First-principles data

With PET-OMAD-S (machine-learned potential), we obtain for trigonal Ba₂ZrTiTe₆ (space group P3̄m1) a lowest optical phonon at the zone centre (negative if imaginary) of -33.42 cm⁻¹.
Calculations on monoclinic RbSO₂F (rubidium fluorosulfite) (space group P2₁/m) (biaxial ε∥ = +1%, (001) plane) with GGA-PBEsol yield a volume of 19.4 Å³ per atom. As measured, unstrained RbSO2F (P21/m) has a volume of 19.46 Å³/atom (diffraction).
With r²SCAN, we obtain for monoclinic ordered Hf₀.₅Ti₀.₅O₂ (space group Cm) (biaxial ε∥ = +1%, (010) plane) (remark: doubtful) a hole mass (harmonic mean over directions) of 5.406 m_e.
With HSE06, we obtain for hexagonal ordered Si₀.₅Ge₀.₅C (space group P6̄m2) (biaxial ε∥ = -0.75%, (101̄0) plane) a calculated band gap of 1.97 eV.
Calculations on orthorhombic MnFePtNi₉ (space group Amm2) (+3% strain applied along the [100] axis) with GGA-PBEsol yield a density of states within about 0.4 eV of the Fermi level of 1.137 states/eV per atom, a spin polarisation near the Fermi level of -40.61 %, a largest spin moment on one atom of 3.152 μB and an energy relative to the unstrained cell of 4.908 meV/atom.
With PBE0, we obtain for CsCl-type CsH (space group Pm-3m) a calculated band gap of 4.17 eV. When CsH (Fm-3m) is measured, the band gap is 4.4 eV (at zero pressure).
Calculations on HfSiSe (space group P4/nmm) (-2% biaxial strain in the (001) plane) with PET-OMat-S (machine-learned potential) (remark: doubtful: it relaxed to a cell whose proportions differ from the given one's by over 8%) yield a lowest optical phonon at the zone centre (negative if imaginary) of 70.84 cm⁻¹.
Calculations on NiAs-type titanium arsenide ((0001) biaxial strain, ε∥ = +1.6%, ε⊥ = 0) with GGA-PBEsol yield a mean distance to the nearest neighbour of 2.606 Å, a shortest distance from As to its first shell of neighbours of 2.606 Å and a longest distance from As to its first shell of neighbours of 2.606 Å.